Computed values

Crystal & Symmetry & Functional & Result & observed \\
\hline
AlBN$_2$ & P3m1 & DFT (PBEsol) & elastic constant C$_{33}$ 641.7 GPa; elastic constant C$_{44}$ 118.7 GPa; Poisson's ratio (Voigt–Reuss–Hill average) 0.264; Vickers hardness (empirical model) 21.36 GPa; isotropic aggregate V$_P$ 11.52 km/s; S-wave velocity of the polycrystalline material 6.524 km/s & - \\
PbFCl-type BaFBr & - & DFT (PBEsol) & elastic constant C$_{33}$ 55.64 GPa; elastic constant C$_{44}$ 20.27 GPa; Poisson's ratio (Voigt–Reuss–Hill average) 0.307; isotropic aggregate V$_P$ 3.590 km/s; S-wave velocity of the polycrystalline material 1.896 km/s; Θ$_D$ (elastic) 217.5 K & C33 55.4 GPa (sound velocities), C44 20.9 GPa (sound velocities) \\